Ce2CuGe6 (Amm2): calculated and measured properties

### Volume
| source | value | notes |
|---|---|---|
| r²SCAN | 20.72 Å³/atom | calculated |
| expt. | 20.56 Å³/atom | diffraction |